First-principles data

SnSiO4 (space group C2), (100) surface, 5.0 Å film by PBE => average nearest-neighbor distance 1.743 Å, slab thickness between the outermost nuclei 4.604 Å, minimum atomic pair distance r_min 1.598 Å
FeCoSi₄(112̄0) slab (space group R3̄m), 5.6 Å film by PBEsol (remark: doubtful) => E_vac − EF 4.89 eV
NbNi₂Al (space group Fm3̄m) by r²SCAN => DOS near EF (about ±0.4 eV) 0.635 states/eV per atom
ellisite (Tl₃AsS₃) by PBE => average volume per atom 29.2 A^3/atom [experiment: volume = 26.41 Å³/atom (diffraction)]
ordered Ta₀.₅Nb₀.₅C (space group P6̄m2), vanadium-for-Ta substitution (site 1 of 2), 1 in 9 by PBE => ΔE_sub 0.42 eV
Tl₂TiF₆ (space group P3̄m1) by HSE03 => calculated band gap 4.56 eV
Cu₇Zn (space group P2/m), point defect Cd(Cu) (site 1 of 5), 1 in 28 by MACE-MPA-0 (machine-learned potential) => ΔE_sub 0.67 eV
m-lithium metazirconate by HSE06 => calculated band gap 5.51 eV [experiment: smallest direct gap = 5.5 eV (powder, UV-vis diffuse reflectance)]